First-principles data

| Compound | Symmetry | System | experimental value | Functional | Remark | Result |
|---|---|---|---|---|---|---|
| tetragonal Pb3Cd2S5 | I4/mmm, tetragonal | -1.5% biaxial strain in the (100) plane | - | TASK | - | theoretical smallest direct gap 1.634 eV |
| rhombohedral Ge3Si3C8 | R3m, rhombohedral | - | - | MS0 | - | theoretical smallest direct gap 1.067 eV |
| monoclinic CdHgZn2Te4 | Cm, monoclinic | +0.5% biaxial strain in the (001) plane | - | DFT-r2SCAN | - | theoretical smallest direct gap 0.775 eV |
| triclinic C12H4P2Se2 | P-1, triclinic | - | - | HSE06+D3(BJ) | - | theoretical smallest direct gap 1.267 eV |
| orpiment (As2S3) | P21/c | - | As2S3 (phase not stated): smallest direct gap = 2.9 eV (single crystal, optical absorption and reflectivity) | GW (G0W0@HSE06) | - | theoretical smallest direct gap 3.304 eV |
| monoclinic Sc4TeSe5 | C2, monoclinic | +3.6% uniaxial strain along [100], other dimensions held | - | DFT (LDA) | - | theoretical smallest direct gap 0.929 eV |
| orthorhombic PbSnTeSe | Pmm2, orthorhombic | -0.5% uniaxial strain along [100] | - | DFT-HSE06 | - | theoretical smallest direct gap 0.267 eV; elastic strain energy 0.124 meV atom⁻¹; uniaxial stress (tension positive) -0.245 GPa |
| C10H6F6N2O2 | P-1 | at 6 GPa | - | HSE06+D3(BJ) | doubtful: the cell isn't fully relaxed | theoretical smallest direct gap 4.100 eV; hole conductivity effective mass (directional harmonic mean) 2.420 mₑ |
| C2HgN2Se2 | C2/m | - | - | r2SCAN+D3(BJ) | - | theoretical smallest direct gap 2.312 eV |
| cubic antiperovskite Ba3SnO | - | -1.5% biaxial strain in the (001) plane | - | r2SCANh+SOC | - | theoretical smallest direct gap 0.513 eV; elastic strain energy 4.695 meV atom⁻¹; mean biaxial stress (tension positive) -1.486 GPa |
| tetragonal SrTiO3 | - | +0.75% biaxial strain in the (110) plane | unstrained SrTiO3 (perovskite, I4/mcm): band gap = 3.26 eV (single crystal, 3 K, optical absorption) | r2SCAN+rVV10 | - | theoretical smallest direct gap 2.231 eV |
| orthorhombic SrPb2Te2Se | Immm, orthorhombic | - | - | DFT-r2SCAN | - | theoretical smallest direct gap 1.560 eV |
| orthorhombic Y3GaO6 | Cmc2_1, orthorhombic | - | band gap = 5.49 eV (powder, UV-visible absorption) | DFT-HSE06 | - | theoretical smallest direct gap 5.607 eV |
| tetragonal MgPb2ZnS4 | I-4, tetragonal | - | - | DFT-HSE06 | doubtful: the cell's symmetry or starting geometry may have kept it from a lower structure | theoretical smallest direct gap 2.489 eV |
| LiAgCrO4 | I-4 | +3.6% uniaxial strain along [001] | - | GW (G0W0@HSE06) | - | theoretical smallest direct gap 4.818 eV; 50th-percentile optical transition energy 8.445 eV |
| monoclinic Ag2CO3 | P2_1/m, monoclinic | +1.5% uniaxial strain along [100], other dimensions held | - | DD-r2SCANH | - | theoretical smallest direct gap 3.334 eV |
| orthorhombic Mg4SSe2Te | C222, orthorhombic | +1.6% uniaxial strain along [001] | - | DFT-PBEsol | - | theoretical smallest direct gap 2.262 eV |
| rhombohedral LiLaTi2O6 | R3, rhombohedral | - | - | DFT-PBEsol | - | theoretical smallest direct gap 2.796 eV |
| orthorhombic KLaHf2O6 | Amm2, orthorhombic | started as Amm2 | - | LAK | - | theoretical smallest direct gap 4.560 eV |
| trigonal ScGe2BiTe5 | P3m1, trigonal | -3% biaxial strain in the (0001) plane | - | DFT-HSE06 | - | theoretical smallest direct gap 0.966 eV |
| tetragonal Ba4Hf3O10 | I4/mmm, tetragonal | -3% uniaxial strain along [001], other dimensions held | - | DFT-HSE06 | - | theoretical smallest direct gap 5.180 eV; elastic strain energy 12.84 meV atom⁻¹; uniaxial stress (tension positive) -9.130 GPa |
| tetragonal WO3 | P-42_1m, tetragonal | +1.5% biaxial strain in the (110) plane, other dimensions held | unstrained WO3 (P21/c): smallest direct gap = 3.5 eV (direct optical gap, photoelectrochemical) | DFT-PBEsol | - | theoretical smallest direct gap 1.109 eV |
| trigonal LuScGa2O6 | P-3, trigonal | - | - | DFT-r2SCAN | - | theoretical smallest direct gap 3.312 eV |
| HgBrI | Cmc21 | at 1 GPa | HgBrI (alloy, Cmc21) at ambient pressure: band gap = 2.7 eV (approximate absorption edge from UV-vis diffuse reflectance) | SG4 | - | theoretical smallest direct gap 2.069 eV |
| verbeekite (PdSe2) | - | - | - | HSE12 | - | theoretical smallest direct gap 0.790 eV |
| orthorhombic MgHg2Zn3Te6 | Pmm2, orthorhombic | at 2 GPa | - | DSH+SOC | - | theoretical smallest direct gap 1.556 eV |
| rhombohedral Sc4Si3GeO14 | R-3m, rhombohedral | - | - | evGW@r2SCAN | - | theoretical smallest direct gap 7.387 eV; 50th-percentile optical transition energy 13.52 eV |
| triclinic C10H12N2O8S2 | P-1, triclinic | at 0.5 GPa | - | r2SCANh | - | theoretical smallest direct gap 4.918 eV |
| ZnGaAlSe2TeS | P1 | - | - | GW (G0W0@r2SCAN) | - | theoretical smallest direct gap 2.781 eV |
| monoclinic Ag4AlGa3Te8 | C2, monoclinic | - | - | DFT-HSE06 | - | theoretical smallest direct gap 1.346 eV; hole conductivity effective mass (directional harmonic mean) 0.236 mₑ |
| monoclinic Ta2O5 | C2/m, monoclinic | +1.2% uniaxial strain along [100] | unstrained Ta2O5 (Amm2): band gap = 4.0 eV (powder, diffuse reflectance) | DD-r2SCANH | - | theoretical smallest direct gap 5.945 eV |
| orthorhombic Cs8AgAuBr6 | Immm, orthorhombic | - | - | r2SCANh | - | theoretical smallest direct gap 2.959 eV |